crystal, symmetry, functional, result, experimental value
CaTi2O4, Cmcm, r2SCAN, ΔEf -3.23 eV atom⁻¹, -
Ac3O4, I-43d, r2SCAN, largest atom-resolved magnetic moment 0.06 μ_B; spontaneous magnetization 0.09 T; modulus of the electron spin polarization P(EF) 68 %, -
tetragonal Na, P42/mnm, r2SCAN, atomic volume 38.0 Å3/atom, "Na (Im-3m): volume = 39.49 Å³/atom (293 K, diffraction)"
tetragonal nickel iron sulfide Ni5Fe4S4, I4/m, r2SCAN, magnetic moment 0.00 μB per atom, -